DFT results

When BeSe (space group P-3m1) is calculated with rev-vdW-DF2, the calculated smallest direct gap is 4.110 eV. In experiments on BeSe (zincblende, F-43m), the smallest direct gap is 5.5 eV (direct gap at zone centre).
When C20H28S4 (space group P-1) is calculated with DD-PBE0, the calculated smallest direct gap is 3.664 eV.
When KH2PO3Se (space group Cm) is calculated with r2SCAN meta-GGA, the calculated smallest direct gap is 4.642 eV.
When C7H3F2As (space group P21/m) is calculated with PBEsol0, the calculated smallest direct gap is 4.031 eV.
When h-BN (space group P63/mmc) (-3.6% axial strain along [1-100] at fixed cross-section) is calculated with GFN1-xTB (tight binding), the calculated smallest direct gap is 3.498 eV. Experiment gives BN (hexagonal layered, P63/mmc) a smallest direct gap of 6.36 eV (film, 300 K, photocurrent excitation spectroscopy).
When stannite-type Cu2ZnSiTe4 (under uniaxial strain of -1.5% in the [110] direction) is calculated with optB88-vdW, the calculated smallest direct gap is 0.278 eV. Experimentally, unstrained Cu2ZnSiTe4 (tetragonal, I-42m) has a band gap of 1.47 eV.
We ran HSE06 hybrid DFT on CsTaAs2O8 (space group C2/m) (-1% isotropic strain within the (010) plane) and found that its calculated smallest direct gap is 5.008 eV, its energy relative to the unstrained cell is 0.760 meV/atom and its mean in-plane stress, positive in tension is -0.415 GPa.
We ran HSE06 hybrid DFT on BaMoO4 (space group I41/amd) and found that its calculated smallest direct gap is 5.569 eV, its shear modulus (Hill average) is 15.07 GPa, its Young's modulus (Hill average) is 41.31 GPa, its elastic constant C11 is 95.31 GPa, its elastic constant C12 is 15.71 GPa and its elastic constant C13 is 34.33 GPa. Measurements on BaMoO4 (scheelite, I41/a) find an optical gap of 4.5 eV (powder, ball-milled 5 h at 500 rpm, crystallite size 24 nm, UV-Vis absorption).
When ZnMoO4 (space group I41/a) is calculated with HSE06 hybrid DFT, the calculated smallest direct gap is 3.246 eV. When ZnMoO4 (P2/c) is measured, the band gap is 3.17 eV (powder, diffuse reflectance).
We ran HSE06+D3 on LaF2I (space group R-3m) (-3% isotropic strain within the (0001) plane) and found that its calculated smallest direct gap is 4.525 eV.
When C8H4N2 (space group P21/c) (at a pressure of 0.5 GPa) is calculated with DD-RSH-CAM, the calculated smallest direct gap is 5.767 eV.
When MgCdZn4Se6 (space group P3m1) (under uniaxial strain of -2.25% in the [1-100] direction) is calculated with HSE06 hybrid DFT, the calculated smallest direct gap is 1.911 eV, the hole mass (harmonic mean over directions) is 0.462 m_e, the energy relative to the unstrained cell is 2.718 meV/atom and the uniaxial stress, positive in tension is -1.465 GPa.
We ran mBEEF on TiSn3SSe7 (space group P3m1) (+0.75% isotropic strain within the (0001) plane) and found that its calculated smallest direct gap is 0.607 eV.
When SeO3 (space group P-421c) (at a pressure of 2 GPa) is calculated with HSE06+D3(BJ), the calculated smallest direct gap is 4.304 eV.
We ran optB88-vdW on C3I3N3 (space group R-3c) and found that its calculated smallest direct gap is 2.704 eV.
We ran WC on AgGa2PSe2 (space group I-4m2) (under biaxial strain of +1% in the (001) plane, other dimensions fixed) and found that its calculated smallest direct gap is 0.231 eV.
When Cs2KYBr6 (space group Fm-3m) (+3.6% isotropic strain within the (001) plane) is calculated with GW (G0W0@HSE06), the calculated smallest direct gap is 6.854 eV.
We ran RS-DDH on TlIBr6 (space group P-1) and found that its calculated smallest direct gap is 3.067 eV.
We ran HSE06 hybrid DFT on scheelite-type ScVO4 (+1% isotropic strain within the (001) plane) and found that its calculated smallest direct gap is 4.056 eV, its energy relative to the unstrained cell is 2.034 meV/atom and its mean in-plane stress, positive in tension is 3.266 GPa. Measurements on unstrained ScVO4 (I41/amd) find an optical gap of 3.49 eV (77 K, lowest band of the luminescence excitation spectrum).
When ScGaO3 (space group C2/c) is calculated with AM05, the calculated smallest direct gap is 3.617 eV.
We ran B3PW91 on 6H-SiC and found that its calculated smallest direct gap is 4.613 eV and its median energy of the optical transitions is 9.136 eV. In experiments on SiC (3C, F-43m), the smallest direct gap is 6.0 eV (298 K).
We ran WC on chalcopyrite CuAlS2 (+2% isotropic strain within the (110) plane) and found that its calculated smallest direct gap is 1.573 eV. As measured, unstrained CuAlS2 (I-42d) has a band gap of 3.5 eV (optical absorption and thermoreflectance).
We ran r2SCAN meta-GGA on NiAs-type MgTe (space group P63/mmc) (+1.5% isotropic strain within the (0001) plane) and found that its calculated smallest direct gap is 2.332 eV. When unstrained MgTe (F-43m) is measured, the band gap is 3.6 eV.
When C4H11NO2S (space group Pmn21) (shear strain of +3.38% between the [100] and [001] directions) is calculated with HISS, the calculated smallest direct gap is 8.880 eV and the hole mass (harmonic mean over directions) is 1.448 m_e.